{"compound": "AlGaScN3", "space_group": "I4mm, No. 107", "system": "-0.8% uniaxial strain along [001]", "method": "PBEsol on HSE06 bands with spin–orbit coupling", "directionally averaged electron mobility at 300 K [cm²/Vs]": 182.4, "electron mobility μe in the loading direction at T = 300 K [cm²/Vs]": 1.817, "electron mobility μe at 300 K averaged over directions normal to the stress axis [cm²/Vs]": 272.7, "300 K hole mobility μp, avg. over crystal directions [cm²/Vs]": 136.0, "hole mobility along the stress direction at 300 K [cm²/Vs]": 75.41, "average hole mobility perpendicular to the stress at 300 K [cm²/Vs]": 166.2}
{"compound": "w-BN", "space_group": "P63mc", "method": "GFN1-xTB (tight binding)", "mean atomic volume [Å^3/atom]": 5.9, "measured": "BN (F-43m): volume 5.91 Å³/atom (diffraction)"}
{"compound": "InAg2AlO4", "space_group": "P-3m1, No. 164", "method": "r²SCAN", "me* [m_e]": 0.38}
{"compound": "NbLi3O4", "space_group": "I4/mmm, No. 139", "method": "r2SCAN+D3(BJ)-ATM", "mean atomic volume [Å^3/atom]": 8.8, "measured": "NbLi3O4 (C2/m): volume 9.48 Å³/atom (300 K, diffraction)"}
{"compound": "AgBa2O4", "space_group": "I4/mmm, No. 139", "method": "SevenNet-l3i5 (machine-learned potential)", "c44 [GPa]": 30.12, "νH": 0.295, "polycrystalline P-wave velocity [km s⁻¹]": 4.455, "polycrystalline transverse sound velocity [km s⁻¹]": 2.401, "θD from elastic constants [K]": 310.0}
{"compound": "Ru2WTi", "space_group": "Cmcm, No. 63", "method": "PET-OMat-S (machine-learned potential)", "remark": "without LO-TO splitting", "highest optical phonon frequency at Γ [cm⁻¹]": 277}
{"compound": "LiLaCaS3", "space_group": "C2/m, No. 12", "system": "on the lattice of CaYLiS3", "method": "HSE", "computed VBM–CBM gap [eV]": 2.05}
{"compound": "AuCu3V2Nb4", "space_group": "Amm2, No. 38", "method": "GGA-PBEsol", "remark": "doubtful: it relaxed to a cell whose proportions differ from the given one's by over 8%", "B0 [GPa]": 188}
{"compound": "In2Cu", "space_group": "I4/mcm, No. 140", "system": "on the lattice of AuIn2", "method": "HSE", "remark": "without LO-TO splitting", "highest optical phonon frequency at Γ [cm⁻¹]": 123}
{"compound": "Pd2Si", "space_group": "P-62m, No. 189", "method": "HSE", "remark": "doubtful: it includes the strain energy of another functional's geometry", "formation energy from the elements [eV/atom]": -0.87, "measured": "formation enthalpy -240 kJ/mol (298 K)"}
{"compound": "NS2O", "space_group": "P-1, No. 2", "system": "at 6 GPa", "method": "DD-r2SCANH", "computed VBM–CBM gap [eV]": 2.85}
{"compound": "Cd2SSe", "space_group": "R3m, No. 160", "system": "+1.5% biaxial strain in the (0001) plane", "method": "GLLB-SC", "computed VBM–CBM gap [eV]": 1.64}
{"compound": "GaCu2Rh", "space_group": "P4/mmm, No. 123", "system": "+2% uniaxial strain along [110]", "method": "GGA-PBEsol", "remark": "without LO-TO splitting", "highest optical phonon frequency at Γ [cm⁻¹]": 249}
{"compound": "ZrScTe", "space_group": "P4/nmm, No. 129", "method": "mBEEF", "DOS near EF (about ±0.2 eV) [states/eV per atom]": 0.616}
{"compound": "WAs2", "space_group": "P-6m2", "method": "BEEF-vdW", "B0 [GPa]": 102}
{"compound": "γ-InSe", "space_group": "R3m", "system": "-2% biaxial strain in the (0001) plane", "method": "BEEF-vdW", "mean atomic volume [Å^3/atom]": 32.2}
{"compound": "Hg4CdSeTe4", "space_group": "R3m, No. 160", "system": "+1.5% biaxial strain in the (11-20) plane", "method": "GGA-PBEsol", "mean atomic volume [Å^3/atom]": 33.8}
{"compound": "Cu2Rh2ScHfSi4", "space_group": "C222, No. 21", "method": "GGA-PBEsol", "polycrystalline P-wave velocity [km s⁻¹]": 5.741, "polycrystalline transverse sound velocity [km s⁻¹]": 2.848, "θD from elastic constants [K]": 390.2}
{"compound": "Zn2Pt4La", "space_group": "I4/mmm, No. 139", "method": "r²SCAN", "mean atomic volume [Å^3/atom]": 17.4}
{"compound": "GaAlTe3", "space_group": "R32", "method": "GGA-PBEsol", "B0 [GPa]": 56}
{"compound": "In2ScLaO6", "space_group": "R-3, No. 148", "method": "optPBE-vdW", "B0 [GPa]": 117}
{"compound": "zinc-blende CdS", "space_group": "F-43m", "method": "GGA-PBEsol", "computed VBM–CBM gap [eV]": 1.01, "measured": "band gap 2.42 eV (sphalerite, 298 K)"}
{"compound": "Cu2AgNi", "space_group": "P2/m, No. 10", "method": "GGA-PBEsol", "computed VBM–CBM gap [eV]": 0.00}
{"compound": "Sn3TeS3Se2", "space_group": "P3m1", "method": "HSEsol", "DOS near EF (about ±0.2 eV) [states/eV per atom]": 0.111}
{"compound": "ScRb2Cl5", "space_group": "P4/mmm, No. 123", "method": "HSE", "computed VBM–CBM gap [eV]": 4.90}
{"compound": "Mo3CrNb2", "space_group": "R-3m, No. 166", "method": "SevenNet-0 (machine-learned potential)", "B0 [GPa]": 174}
{"compound": "In2Al3P5", "space_group": "I-4m2", "system": "at 3 GPa", "method": "HSE", "unit-cell parameter a [angstrom]": 3.944, "c-axis length [angstrom]": 27.91, "density [g/cm³]": 3.562, "mean distance to the closest neighbouring atom [angstrom]": 2.401, "d_min(P–first shell) [angstrom]": 2.356, "d_max from P to its first coordination shell [angstrom]": 2.503}
{"compound": "D019 Co3W", "space_group": "P6_3/mmc, No. 194", "system": "-3% uniaxial strain along [0001], other dimensions held", "method": "r²SCAN", "remark": "without LO-TO splitting", "highest optical phonon frequency at Γ [cm⁻¹]": 331}
{"compound": "InAgCs2Cl6 double perovskite", "method": "PBEsol+D4", "lowest optical phonon frequency at Γ (imaginary shown as negative) [cm⁻¹]": 33.81}
{"compound": "CuCo3Mo2", "space_group": "P-6m2, No. 187", "method": "GGA-PBEsol", "remark": "doubtful", "B0 [GPa]": 229}
{"compound": "In3Ga2AlSb6", "space_group": "P-4m2", "method": "r²SCAN", "remark": "without LO-TO splitting", "highest optical phonon frequency at Γ [cm⁻¹]": 317}
{"compound": "NaK2SbO4", "space_group": "I-4, No. 82", "method": "GGA-PBEsol", "B0 [GPa]": 30}